Calculated properties

We ran PET-OMat-S (machine-learned potential) on Fe2PdNi in P3m1 (at 5 GPa) and found that its volume is 12.3 Å³/atom.
When Sn5GeSi2 in Cm is calculated with GFN1-xTB (tight binding), the volume is 29.1 Å³/atom.
We ran DFT (PBEsol) on CuCrO2 in C2/m (at 10 GPa) and found that its volume is 9.8 Å³/atom. Experimentally, CuCrO2 (R-3m) at ambient pressure has a volume of 10.91 Å³/atom (diffraction).
We ran AM05 on LaScN2 in P4/mmm and found that its volume is 15.2 Å³/atom.
We ran SevenNet-0 (machine-learned potential) on In2GaAlO6 in R3 and found that its volume is 11.1 Å³/atom.
We ran DFT (PBEsol) on Sr2HfTiO6 in Fm-3m and found that its volume is 12.8 Å³/atom.
We ran PET-OMat-S (machine-learned potential) on zinc-blende ZnS and found that its volume is 20.2 Å³/atom. Experimentally, it has a volume of 19.78 Å³/atom (diffraction).
When Mg2MnNb2O8 in C2/c is calculated with PBE+U, the volume is 11.8 Å³/atom.